Calculated properties

Compound & Symmetry & Case & Theory & Remark & Result & experiment \\
\hline
Ba2ScFeO5 & Imma & - & PBE+U & - & maximum local spin moment 4.090 μ_B & - \\
BaSrTi2O6 & Fm-3m & -0.75% biaxial strain in the (111) plane & rigid-ion Morse (force field) & - & volume 12.3 Å^3/atom & - \\
monoclinic HgBe$_{5}$Te$_{6}$ & No. 8 & - & PBEsol & - & bulk modulus B 57 GPa & - \\
rhombohedral Al$_{2}$NP & No. 160 & - & MACE-MPA-0+D3(BJ) (machine-learned potential) & - & bulk modulus B 115 GPa & - \\
fluorite-type CoSi$_{2}$ & No. 225 & ε$_{biax}$ = -2% in the (001) plane & vdW-DF & - & volume 13.3 Å^3/atom & unstrained CoSi2 (Fm-3m): volume = 12.87 Å³/atom (diffraction) \\
beta-Ge$_{3}$N$_{4}$ & - & ε$_{biax}$ = +3% in the (0001) plane & LDA & - & calculated energy gap 1.08 eV & - \\
orthorhombic MgZnF$_{4}$ & No. 65 & - & GLLB-SC & - & calculated energy gap 8.70 eV & - \\
Cu2ZnTiS4 & I-42m & - & PBEsol & - & unit-cell parameter a 5.315 Å; c-axis lattice parameter 10.39 Å; ρ 4.170 g/cm³; average nearest-neighbor distance ⟨d$_{NN}$⟩ 2.274 Å; shortest interatomic distance involving Cu 2.264 Å & - \\
tetragonal NiMnSb & No. 119 & - & PBEsol & not the ground state & formation enthalpy -0.10 eV atom⁻¹ & - \\
trigonal WMoN$_{2}$ & No. 164 & - & PBE & doubtful: the cells may differ in a second way, such as a distortion that only some of them made, so their differences needn't come from the stated change & D(E) averaged from about 0.4 eV below to about 0.4 eV above E$_{F}$ 0.463 states/eV per atom; relative energy E$_{rel}$ (reference: Cm ordering) 12.37 meV atom⁻¹ & - \\
monoclinic Pt$_{2}$S$_{2}$SeTe & No. 8 & uniaxial strain ε = -3% along [010] & PBE & - & D(E) averaged from about 0.4 eV below to about 0.4 eV above E$_{F}$ 0.252 states/eV per atom & - \\
B2 TiPt & Pm-3m & at 3 GPa & PBEsol & - & volume 15.2 Å^3/atom & TiPt (Pm-3m) at ambient pressure: volume = 16.26 Å³/atom (diffraction) \\
tetragonal Li$_{2}$NbSe$_{2}$ & No. 115 & - & WC & - & D(E) averaged from about 0.2 eV below to about 0.2 eV above E$_{F}$ 0.764 states/eV per atom & - \\
monoclinic Ga$_{4}$N$_{3}$F$_{3}$ & No. 5 & - & SevenNet-0 (machine-learned potential) & without LO-TO splitting & highest optical phonon frequency at Γ 678 cm-1 & - \\
orthorhombic GaAlBP$_{3}$ & No. 20 & - & MACE-MPA-0 (machine-learned potential) & - & volume 17.4 Å^3/atom & - \\
SnCSi6 & R3m & +0.5% biaxial strain in the (0001) plane & PBE & - & perpendicular strain ε$_{⊥}$ along the (0001) normal -0.253 % & - \\
tetragonal NaYBi$_{6}$ & No. 123 & +2.25% [001] uniaxial strain, lateral dimensions fixed & PET-OMAD-S (machine-learned potential) & - & strain energy 2.742 meV atom⁻¹; applied uniaxial stress (σ > 0 for tension) 1.311 GPa & - \\
orthorhombic Li$_{2}$TiO$_{3}$ & No. 71 & - & rigid-ion Morse (force field) & - & volume 8.8 Å^3/atom & Li2TiO3 (C2/c): volume = 8.86 Å³/atom (diffraction) \\
orthorhombic In$_{2}$TeS & No. 69 & +1.6% (001) biaxial strain, out-of-plane dimension fixed & r²SCAN & - & calculated energy gap 0.27 eV & - \\
cubic Pb$_{2}$HfTiO$_{6}$ & No. 225 & +2% (001) biaxial strain, out-of-plane dimension fixed & mBJ & doubtful & electron effective mass 1.24 m_e & - \\
SiGe & P-6m2 & - & GW (G₀W₀@PBE) & - & calculated direct gap E$_{g}$,dir 1.109 eV & - \\
monoclinic Sc$_{5}$AlN$_{6}$ & No. 12 & - & HSE06 & - & calculated direct gap E$_{g}$,dir 1.443 eV & - \\
CoSb6Te2 & P-62m & - & LDA & - & volume 25.3 Å^3/atom & - \\
hexagonal YCo$_{4}$B & No. 191 & - & PBEsol & - & volume 11.8 Å^3/atom & volume = 12.54 Å³/atom (diffraction) \\